Calculated properties

Measurements on KSb (P21/c) find a band gap of 0.9 eV. At the DD-r2SCANH with spin-orbit coupling level, KSb (#14) (on the r2SCAN+rVV10 structure) shows a computed lowest direct bandgap of 1.50 eV.
According to HISS, Nd4InSbS9 (P43212) (on the r2SCAN structure) (remark: 4f levels left out) has a computed lowest direct bandgap of 3.54 eV.
At the r2SCAN0 level, alpha-CdSO4 (Pmn21) shows a computed lowest direct bandgap of 6.91 eV.
In experiments on CsB3O5 (P212121), the optical gap is 7.42 eV (absorption edge). At the r2SCAN0 level, CsB3O5 (#19) (on the r2SCAN structure) shows a computed lowest direct bandgap of 8.32 eV.
At the G0W0 from r2SCAN level, cubic VO (on the r2SCAN+U structure) shows a computed lowest direct bandgap of 2.68 eV.
When CdSiAs2 (I-42d) is measured, the band gap is 1.55 eV (chalcopyrite, 298 K, direct). According to CAM-B3LYP, chalcopyrite CdSiAs2 (on the r2SCAN structure) has a computed lowest direct bandgap of 3.71 eV.
At the r2SCANh level, SrCd2Sb2 (#164) (on the r2SCAN+rVV10 structure) shows a computed lowest direct bandgap of 0.82 eV.
Measurements on Fe2Mo3O8 (P63mc) find a band gap of 1.0 eV (polar hexagonal A2Mo3O8 (kamiokite type), single crystal, optical transmittance). At the LC-ωPBE level, Fe2Mo3O8 (P63mc) (on the r2SCAN+U structure) shows a computed lowest direct bandgap of 7.74 eV.
According to r2SCANh, livingstonite (HgSb4S8) (on the r2SCAN+rVV10 structure) has a computed lowest direct bandgap of 1.90 eV.
Experimentally, Cs5P5Se12 (P-4) has an optical gap of 2.17 eV (approximate, absorption edge). According to CAM-B3LYP, Cs5P5Se12 (#81) (on the r2SCAN+rVV10 structure) has a computed lowest direct bandgap of 5.00 eV.
At the B3LYP level, inverse spinel CoGa2O4 (#74) (on the r2SCAN+U structure) shows a computed lowest direct bandgap of 2.87 eV.
At the r2SCANh level, sulvanite Cu3VS4 shows a computed lowest direct bandgap of 2.21 eV.
In the lab, In0.5Al0.5P (alloy, F-43m) shows a smallest direct gap of 2.61 eV (film, 6e+17 carriers per cm³, p-type cladding layer in laser structure, photoreflectance). At the B3LYP level, ordered In0.5Al0.5P (#122) shows a computed lowest direct bandgap of 2.73 eV.
Experiment gives KF (Fm-3m) a band gap of 10.72 eV (NaCl structure). According to LAK, rock-salt KF has a computed lowest direct bandgap of 6.74 eV.
At the r2SCAN0 level, LiSrBO3 (#14) (on the r2SCAN structure) shows a computed lowest direct bandgap of 7.59 eV.
At the B3LYP level, cubic perovskite CsCaCl3 shows a computed lowest direct bandgap of 7.10 eV.
According to DFT-HSE06, RuGa2 (Fddd) has a computed lowest direct bandgap of 1.51 eV.
Experiment gives NaBr (Fm-3m) a band gap of 7.1 eV. According to evGW0, rock-salt NaBr (Fm-3m) (on the r2SCAN+rVV10 structure) has a computed lowest direct bandgap of 7.63 eV.
At the PBEsol-1/2 level, NbBr5 (P-1) (on the r2SCAN+rVV10 structure) shows a computed lowest direct bandgap of 2.35 eV.
According to r2SCAN+D3, SrGa2O4 (#14) has a computed lowest direct bandgap of 3.88 eV.
At the PBE0 level, spinel CdIn2O4 (#227) (on the r2SCAN structure) shows a computed lowest direct bandgap of 3.29 eV.
According to DFT (LDA), CrF3 (#167) has a computed lowest direct bandgap of 1.51 eV.
At the HSEsol level, marcasite-type OsP2 shows a computed lowest direct bandgap of 1.85 eV.
At the r2SCAN0 level, Zn4Si2O7(OH)2·H2O (#44) shows a computed lowest direct bandgap of 6.59 eV.